Simulation summary

At the PBEsol+D3(BJ) level, PbCa2NP in P4/mmm shows a volume per atom of 20.4 Å3/atom. At the PBEsol level, CoPt4Ni2Cu in P4mm shows an enthalpy of formation of -0.10 eV per atom. According to PBEsol, Hf4NbMoN6 in Amm2 has an enthalpy of formation of -1.52 eV per atom. According to PBEsol, BaMoF6 in R-3 (+2.25% shear strain between [11-20] and [0001]) (remark: doubtful: the average over energy may be far from the value at the Fermi level itself, and can even change the other way) has an average DOS within approximately ±0.2 eV of the Fermi level of 0.985 states/eV per atom. At the PBEsol+SOC level, PuGa2 in P6/mmm (+0.75% biaxial strain in the (11-20) plane) shows an average DOS within approximately ±0.2 eV of the Fermi level of 1.979 states/eV per atom, a largest single-site spin moment (m_max) of 4.717 Bohr magnetons and a maximum absolute m_orb over all atomic sites of 2.283 Bohr magnetons. At the optB86b-vdW level, Zr4Se5S3 in Pm shows a calculated band gap E_g of 0.37 eV. At the rev-vdW-DF2 level, Ti4NiAg in P4/mmm (+2% biaxial strain in the (110) plane, other dimensions held) shows an average DOS within approximately ±0.2 eV of the Fermi level of 0.769 states/eV per atom. At the r2SCAN level, Pd2CuSn in P4/mmm shows a calculated density of 10.64 g/cc, an average nearest-neighbor distance of 2.717 angstrom, a lattice constant a of 3.971 angstrom, a lattice parameter c of 7.816 angstrom and an average of the 12 shortest interatomic distances from the Cu site of 2.755 angstrom. In the lab, Pd2CuSn (cabriite, Pmmm) shows a density of 10.7 g/cm³ (calculated from measured cell, X-ray). According to revTPSS, Cu2GeSb2 in I-42d has a calculated band gap E_g of 0.00 eV. According to LDA, PbFCl-type bismuth oxide bromide has a calculated band gap E_g of 2.15 eV. Experimentally, BiOBr (P4/nmm) has a band gap of 2.87 eV. At the r2SCAN level, BaTiIrGa in F-43m shows an enthalpy of formation of 0.11 eV per atom. At the MACE-MPA-0 (machine-learned potential) level, MnNi4 in I4/m shows an enthalpy of formation of -0.06 eV per atom. According to PET-OMAD-S (machine-learned potential), AuGaClBr3 in P1 has an enthalpy of formation of -0.67 eV per atom. At the r2SCAN+rVV10 level, SbP5 in Cm (-4.5% biaxial strain in the (001) plane) shows an average DOS within approximately ±0.2 eV of the Fermi level of 0.186 states/eV per atom. According to LDA, MoPd2 in Immm has an average DOS within approximately ±0.2 eV of the Fermi level of 0.692 states/eV per atom and a mean Fermi speed of 4.549 10⁵ m/s. At the MACE-MPA-0 (machine-learned potential) level, SrAuAl in Pnma shows a Hill shear modulus of 21.53 GPa, a Young's modulus E in the Hill approximation of 55.98 GPa, a Poisson's ratio (Voigt–Reuss–Hill average) of 0.300, a speed of sound (longitudinal, polycrystalline) of 3.248 km/s, a transverse wave speed c_T in a polycrystalline solid of 1.736 km/s and a θ_D from elastic constants of 199.8 K. According to PET-OMat-S (machine-learned potential), TiIr4Ge3 in I4/mmm has a min. optical phonon freq. at Γ (imag. as negative) of -62.41 1/cm. At the N12 level, Cd2HfTiO6 in R3 (+1.5% uniaxial strain along [0001]) shows a strain energy E_s of 1.132 meV atom⁻¹ and a uniaxial stress σ (positive in tension) of 2.274 GPa. According to r2SCAN, CrIr3 in P63/mmc (+1.5% uniaxial strain along [0001]) (remark: doubtful) has a m_L (most magnetic element) of 0.072 Bohr magnetons, a strain energy E_s of 5.037 meV atom⁻¹ and a uniaxial stress σ (positive in tension) of 7.544 GPa. According to PET-OMAD-S (machine-learned potential), Sc6WO12 in R-3 has a volume per atom of 11.2 Å3/atom. In the lab, it shows a volume of 11.66 Å³/atom (diffraction). At the PET-OMat-S (machine-learned potential) level, Zr3Pt in Cmcm shows a bulk modulus B_0 of 114 GPa. According to PBEsol, Ni3B2 in Immm has a min. optical phonon freq. at Γ (imag. as negative) of 194.7 1/cm. According to LDA, L11 PtCu (+1.6% biaxial strain in the (10-10) plane) has an average DOS within approximately ±0.2 eV of the Fermi level of 0.399 states/eV per atom, a mean Fermi speed of 7.873 10⁵ m/s, a strain energy E_s of 7.723 meV atom⁻¹ and an avg. in-plane stress (+ = tension) of 5.765 GPa. At the r2SCAN+rVV10 level, CaMnCl4 in P2/m shows an enthalpy of formation of -2.19 eV per atom. According to PET-OMAD-S (machine-learned potential), Sb2Se3 (antimony triselenide) in R-3c has an enthalpy of formation of -0.18 eV per atom. Measurements on Sb2Se3 (Pnma) find a formation enthalpy of -128 kJ/mol (at 298.15 K, by direct synthesis calorimetry). According to PBEsol, YScIn2N4 in R3m (+2% biaxial strain in the (0001) plane) (remark: doubtful) has a conduction-band effective mass of 0.37 m_e. According to r2SCAN, Ir2NiRhAl2 in P4mm (at 5 GPa) has a volume per atom of 12.9 Å3/atom. According to r2SCAN, BaLa2MgS5 in I4/mcm has a calculated band gap E_g of 1.83 eV. According to HSE06, CaMoO4 (calcium molybdate) in P4/nbm has a calculated minimum direct band gap of 4.361 eV and a median of the energy distribution of optical transitions of 8.915 eV. Experiment gives CaMoO4 (tetragonal scheelite, I41/a) a band gap of 4.5 eV (single crystal, optical absorption). At the vdW-DF2 level, HgAl4Sb4Te in R3m shows a calculated minimum direct band gap of 0.981 eV. At the PBEsol level, Nb2BiN6 in C2/m shows an enthalpy of formation of 0.41 eV per atom. At the PBE0 level, CdTeMoO6 in P-421m (+3% uniaxial strain along [110], other dimensions held) shows a calculated band gap E_g of 5.08 eV. When unstrained CdTeMoO6 (tetragonal, P-421m) is measured, the band gap is 3.59 eV.